Within r2SCAN, (S8)3(AsI3) in R3m is found to have a volume per atom of 29.9 A^3/atom. In experiments on it, the volume is 27.84 Å³/atom (diffraction).
Within r2SCAN, Heusler Ni2MnGe in Fm-3m is found to have a maximum local magnetic moment of 3.68 Bohr magnetons, a volume magnetization μ$_{0M}$ of 1.06 T, a spin polarization ratio at the Fermi energy (absolute value) of 21 % and an energy advantage of parallel spin alignment over the best alternative arrangement of 83 meV per magnetic atom.
SrCl$_2$F$_8$ in I422 was studied in r2SCAN+rVV10, where its K$_0$ equals 32 GPa.
Sc$_3$SbTe$_3$ in Pmmm was studied in r2SCAN, where its calculated band gap equals 0.00 eV.
yttrium copper chromium oxide (YCu$_3$Cr$_4$O$_{12}$) in Im$\bar{3}$ was studied in r2SCAN+U, where its maximum local magnetic moment equals 1.93 Bohr magnetons, its volume magnetization μ$_{0M}$ equals 0.37 T, its spin polarization ratio at the Fermi energy (absolute value) equals 100 % and its energy advantage of parallel spin alignment over the best alternative arrangement equals -84 meV per magnetic atom.
Hf$_3$SiO$_8$ in P$\bar{4}$3m was studied in r2SCAN0, where its magnetization M equals 0.00 μB per atom.
A (010) slab of montebrasite (LiAl(PO$_4$)(OH)) was studied in r2SCAN, where its E$_{surf}$ equals 0.84 J/m2.
Within r2SCAN, a (100) slab of RuSn intermetallic in P2$_1$3 is found to have an E$_{vac}$ − E$_F$ of 4.50 eV.
perovskite CaRhO$_3$ was studied in r2SCAN, where its maximum local magnetic moment equals 0.50 Bohr magnetons, its volume magnetization μ$_{0M}$ equals 0.21 T, its spin polarization ratio at the Fermi energy (absolute value) equals 100 % and its energy advantage of parallel spin alignment over the best alternative arrangement equals 28 meV per magnetic atom.
Within r2SCAN, copper magnesium gallium sulfide (CuMg$_2$GaS$_4$) in I$\bar{4}$ is found to have a formation enthalpy of -1.16 eV/atom.
Within r2SCAN, niobium molybdenum carbide (NbMoC) in Fdd2 is found to have a magnetization M of 0.00 μB per atom.
potassium indium selenide (KInSe$_2$) in I4/mcm was studied in r2SCAN, where its formation enthalpy equals -1.11 eV/atom.